Sr3MgPtO6 (R-3c): theory against experiment

Lattice constant a: calculated: DFT-LDA 9.477 Å; DFT (PBE) 9.729 Å | expt.: 9.643 Å (293 K, diffraction); 9.648 Å (K4CdCl6 type, powder, X-ray Rietveld refinement)
Lattice constant c: calculated: DFT (PBE) 11.23 Å; DFT-LDA 11.01 Å | expt.: 11.117 Å (K4CdCl6 type, powder, X-ray Rietveld refinement); 11.111 Å (293 K, diffraction)
Volume: calculated: DFT (PBE) 13.95 Å³/atom; PET-MAD-S 1.6 (machine-learned potential) 13.55 Å³/atom; DFT-LDA 12.98 Å³/atom; r2SCAN meta-GGA 13.54 Å³/atom; MACE-MPA-0 (machine-learned potential) 13.96 Å³/atom; PET-OMat-S (machine-learned potential) 13.95 Å³/atom | expt.: 13.56 Å³/atom (293 K, diffraction)